Formula	Symmetry	Case	measured	Functional	Remark	Volume [Å³ per atom]
PbSn3Au2	Pn-3m	-	-	GGA-PBEsol	-	25
Y6As2SbBi3	C2/m	-	-	PET-MAD-S 1.6 (machine-learned potential)	-	29
Ni2Ca2O5	P4/mmm	-	-	PET-OMAD-S (machine-learned potential)	-	11
MnNiCa3O6	R-3c	(11-20)-plane biaxial strain: -2.4%	-	r²SCAN	not the ground state	11
PtLa2P2	P63/mmc	-	-	r²SCAN	-	24
ZrHgF6	P-31c	-	-	r²SCAN	-	16
Ta5Ti2	R-3m	-	-	GGA-PBEsol	-	17
Al6Cu3Pt	P3m1	(0001)-plane biaxial strain: -1.2%	-	GGA-PBEsol	-	15
AgCu3Au3	I4mm	-	-	EAM (force field)	-	15
NiTi3S6	R-3	(0001)-plane biaxial strain: +0.8%	unstrained NiTi3S6 (R-3): volume = 16.95 Å³/atom (diffraction)	PET-MAD-S 1.6 (machine-learned potential)	-	17
Bi3SbSe2Te4	Pm	(010)-plane biaxial strain: +1%	-	HSE06+D3	-	33
Nb3WS7Te	Pm	at 4.5 GPa	-	GFN1-xTB (tight binding)	-	16
NiSr2Si3	P-62m	-	-	r²SCAN	-	22
ZnGa2SSe3	P1	-	-	PET-OMat-S+D3(BJ) (machine-learned potential)	-	23
Ru2CuNiAl4	P4mm	-	-	DFT-LDA	-	13
NaLiZnS2	P3m1	-	-	HSE	-	18
C7H8Cl2O4	C2	at 4 GPa	C7H8Cl2O4 (C2) at ambient pressure: volume = 11.42 Å³/atom (100 K, diffraction)	MACE-MPA-0+D3(BJ) (machine-learned potential)	-	10
TaW6Al	R-3m	-	-	optB88-vdW	-	16
InSbS3Se	P1	-	-	PET-OMat-S (machine-learned potential)	-	32
CaBi2O4	Fd-3m	-	-	MACE-MPA-0+D3(BJ) (machine-learned potential)	-	18
GaCo2PtSc4	R-3m	-	-	r2SCAN+rVV10	-	17
VFe5	Cmmm	-	-	r²SCAN	doubtful	12
In5PdY3	P-62m	-	-	MACE-MPA-0 (machine-learned potential)	-	25
zircon-type ScVO4	I41/amd	+2% biaxial strain in the (001) plane	unstrained ScVO4 (I41/amd): volume = 11.79 Å³/atom (296 K, diffraction)	GGA-PBEsol	-	12
Pd5NiC2	C2	-	-	HSE03	-	13
V6MnCo	Amm2	-	-	MACE-MPA-0 (machine-learned potential)	-	13
CdPd7	Fm-3m	(110)-plane biaxial strain: -1.2%	-	HISS	-	15
ZnTl3AsSe4	P1	-	-	GGA-PBEsol	-	28
AlFeSrSe4	P4/nbm	at 3 GPa	-	WC	-	24
ZnCd3Se3Te	Pmm2	-	-	r²SCAN	-	29
GeSnSTe	P4/mmm	at 4 GPa	-	SCAN	-	24
C10H12N2O8S2	P-1	at 1 GPa	C10H12N2O8S2 (P-1) at ambient pressure: volume = 10.53 Å³/atom (diffraction)	PET-OMAD-S+D3(BJ) (machine-learned potential)	-	9